First-principles data

Crystal & Symmetry & System & Method & Remark & Result & experimental value \\
\hline
InAl3N2As2 & P-4m2 & - & PET-OMAD-S (machine-learned potential) & - & VRH shear modulus G 39.09 GPa; VRH Young's modulus 104.7 GPa; elastic stiffness coefficient c$_{11}$ 165.5 GPa; elastic stiffness coefficient c$_{12}$ 88.76 GPa; elastic stiffness coefficient c$_{13}$ 90.46 GPa; elastic stiffness coefficient c$_{33}$ 119.7 GPa & - \\
Al$_{4}$P$_{3}$Sb & R3m & - & DFT-PBEsol & - & theoretical energy gap 0.00 eV & - \\
AuBiIn & F$\bar{4}$3m & - & DFT (LDA) & - & theoretical energy gap 0.00 eV & - \\
LiSbTe$_{2}$ & R$\bar{3}$m & - & DFT-PBEsol & without LO-TO splitting & maximum zone-center phonon frequency (no LO-TO splitting) 215 cm-1 & - \\
ZnTe & F-43m & - & revPBE+D3(BJ) & - & effective mass of electrons 0.10 m_0 & electron mass 0.12 m_e (average weighted mass) \\
perovskite MgCNi$_{3}$ & - & - & DFT-PBEsol & - & polycrystalline Poisson's ratio ν (Hill average) 0.351; longitudinal wave speed c$_{L}$ in a polycrystal 6.506 km/s; transverse sound velocity v$_{t}$ of the polycrystalline aggregate 3.118 km/s; elastic-constant Debye temperature T$_{D}$ 473.0 K & Debye temperature 287 K (cubic antiperovskite, ceramic, calorimetric, specific heat at 8 T) \\
TaTiAl$_{6}$ & Cmmm & - & DFT-PBE & - & volume 15.9 A^3/atom & - \\
Zr$_{2}$Mo$_{2}$CN & I$\bar{4}$m2 & with the lattice vectors of Ti$_{2}$Mo$_{2}$CN & DFT-PBE & - & DOS near E$_{F}$ (about ±0.2 eV) 0.625 states/eV per atom & - \\
α-NaFeO2-type KBiS$_{2}$ & - & - & r2SCAN+D4 & doubtful: it includes the strain energy of another functional's geometry & E$_{f}$ -0.98 eV per atom & - \\
CaPd2Ge2 & I4/mmm & - & SCAN & - & volume 18.5 A^3/atom & - \\
O3-NaCoO2 & R-3m & -0.5% biaxial strain in the (0001) plane & DFT-r2SCAN & - & effective mass of electrons 1.19 m_0 & - \\
β-SnTe & - & - & PET-OMAD-S (machine-learned potential) & - & volume 31.0 A^3/atom & volume 31.45 Å³/atom (diffraction) \\